{"formula": "monoclinic BaSe2Te", "sg": "No. 9", "xc": "GGA-PBEsol", "remark": "without LO-TO splitting", "ω_max(Γ) [cm⁻¹]": 202}
{"formula": "tetragonal RbCl2F", "sg": "No. 123", "case": "+0.5% uniaxial strain along [100]", "xc": "BEEF-vdW", "remark": "without LO-TO splitting", "ω_max(Γ) [cm⁻¹]": 422}
{"formula": "tetragonal CrNbN", "sg": "No. 129", "case": "+3% shear strain between [100] and [001]", "xc": "SevenNet-0 (machine-learned potential)", "remark": "without LO-TO splitting", "ω_max(Γ) [cm⁻¹]": 503}
{"formula": "monoclinic Sc2Au2SeS3", "sg": "No. 8", "xc": "r²SCAN", "remark": "without LO-TO splitting", "ω_max(Γ) [cm⁻¹]": 352}
{"formula": "rhombohedral W5Mo2", "sg": "No. 166", "xc": "EAM (force field)", "remark": "without LO-TO splitting", "ω_max(Γ) [cm⁻¹]": 243}
{"formula": "cubic SrF2", "sg": "Fm-3m", "case": "+4.5% shear strain between [001] and [110]", "xc": "GGA-PBEsol", "remark": "without LO-TO splitting", "ω_max(Γ) [cm⁻¹]": 292, "experiment": "unstrained SrF2 (fluorite, Fm-3m): highest zone-centre phonon = 383 cm⁻¹ (300 K)"}
{"formula": "monoclinic Zn2CdBeS4", "sg": "No. 8", "xc": "r²SCAN", "remark": "without LO-TO splitting", "ω_max(Γ) [cm⁻¹]": 546}
{"formula": "trigonal TaHf2Se4Te2", "sg": "No. 156", "xc": "r²SCAN+D3(BJ)", "remark": "without LO-TO splitting", "ω_max(Γ) [cm⁻¹]": 233}
{"formula": "orthorhombic Al4GaPAs4", "sg": "No. 44", "xc": "GFN1-xTB (tight binding)", "remark": "without LO-TO splitting", "ω_max(Γ) [cm⁻¹]": 408}
{"formula": "rock-salt SrO", "sg": "Fm-3m", "case": "+1.2% biaxial strain in the (110) plane", "xc": "GGA-PBEsol", "remark": "without LO-TO splitting", "ω_max(Γ) [cm⁻¹]": 204, "experiment": "unstrained SrO (Fm-3m): highest zone-centre phonon = 227 cm⁻¹ (infrared dielectric response)"}
{"formula": "rhombohedral KIBr2", "sg": "No. 166", "xc": "SevenNet-l3i5 (machine-learned potential)", "remark": "without LO-TO splitting", "ω_max(Γ) [cm⁻¹]": 156}
{"formula": "rhombohedral Zn4MgS3Se2", "sg": "No. 160", "case": "+2.4% uniaxial strain along [1-100]", "xc": "GGA-PBEsol", "remark": "without LO-TO splitting", "ω_max(Γ) [cm⁻¹]": 375}
{"formula": "cubic PbRhMnTi", "sg": "No. 216", "xc": "optB88-vdW", "remark": "without LO-TO splitting", "ω_max(Γ) [cm⁻¹]": 210}
{"formula": "rhombohedral InZnPdBa", "sg": "No. 160", "xc": "GGA-PBEsol", "remark": "without LO-TO splitting", "ω_max(Γ) [cm⁻¹]": 185}
{"formula": "VMnCd", "sg": "I4mm", "xc": "MACE-MPA-0 (machine-learned potential)", "remark": "without LO-TO splitting", "ω_max(Γ) [cm⁻¹]": 197}
{"formula": "orthorhombic PtV2Si2", "sg": "No. 71", "xc": "HISS", "remark": "without LO-TO splitting", "ω_max(Γ) [cm⁻¹]": 546}
{"formula": "monoclinic Cu3TlS2", "sg": "No. 12", "xc": "GGA-PBEsol", "remark": "without LO-TO splitting", "ω_max(Γ) [cm⁻¹]": 332}
{"formula": "InAlSe2", "sg": "C2/m", "case": "on the lattice of InAlS2", "xc": "r²SCAN", "remark": "without LO-TO splitting", "ω_max(Γ) [cm⁻¹]": 489}
{"formula": "orthorhombic MoZr3", "sg": "No. 71", "xc": "HSE03", "remark": "without LO-TO splitting", "ω_max(Γ) [cm⁻¹]": 202}
{"formula": "tetragonal Sn2Zr", "sg": "No. 140", "case": "on the lattice of NbSn2", "xc": "HSE", "remark": "without LO-TO splitting", "ω_max(Γ) [cm⁻¹]": 287}
{"formula": "tetragonal TaAlO4", "sg": "No. 109", "xc": "r²SCAN", "remark": "without LO-TO splitting", "ω_max(Γ) [cm⁻¹]": 891}
{"formula": "CoNi3Ag2", "sg": "P2/m", "xc": "EAM (force field)", "remark": "without LO-TO splitting", "ω_max(Γ) [cm⁻¹]": 270}
{"formula": "rhombohedral AgGdO2", "sg": "No. 166", "xc": "SevenNet-0 (machine-learned potential)", "remark": "without LO-TO splitting", "ω_max(Γ) [cm⁻¹]": 598}
{"formula": "triclinic V2Zn3O8", "sg": "No. 2", "case": "at 10 GPa", "xc": "r²SCAN", "remark": "without LO-TO splitting", "ω_max(Γ) [cm⁻¹]": 885}
{"formula": "rhombohedral FeVO3", "sg": "No. 146", "xc": "SevenNet-0 (machine-learned potential)", "remark": "without LO-TO splitting", "ω_max(Γ) [cm⁻¹]": 461}
{"formula": "tetragonal AlBAs2", "sg": "No. 115", "xc": "GGA-PBEsol", "remark": "without LO-TO splitting", "ω_max(Γ) [cm⁻¹]": 623}
{"formula": "monoclinic ZnMg3SeTe3", "sg": "No. 8", "case": "+1.5% biaxial strain in the (100) plane", "xc": "PET-OMAD-S (machine-learned potential)", "remark": "without LO-TO splitting", "ω_max(Γ) [cm⁻¹]": 279}
{"formula": "L12 Al3Zr", "sg": "No. 221", "case": "at 12 GPa", "xc": "vdW-DF3-opt1", "remark": "without LO-TO splitting", "ω_max(Γ) [cm⁻¹]": 378}
{"formula": "tetragonal Zn2PdBaSi", "sg": "No. 107", "case": "+1.5% shear strain between [110] and [001]", "xc": "HSE", "remark": "without LO-TO splitting", "ω_max(Γ) [cm⁻¹]": 267}
{"formula": "cubic Cu2Lu", "sg": "No. 227", "xc": "GGA-PBEsol", "remark": "without LO-TO splitting", "ω_max(Γ) [cm⁻¹]": 248}
{"formula": "orthorhombic Ru2CaC2", "sg": "No. 70", "xc": "MACE-MPA-0 (machine-learned potential)", "remark": "without LO-TO splitting", "ω_max(Γ) [cm⁻¹]": 716}
{"formula": "trigonal Al3GaIn2As6", "sg": "No. 156", "xc": "GGA-PBEsol", "remark": "without LO-TO splitting", "ω_max(Γ) [cm⁻¹]": 367}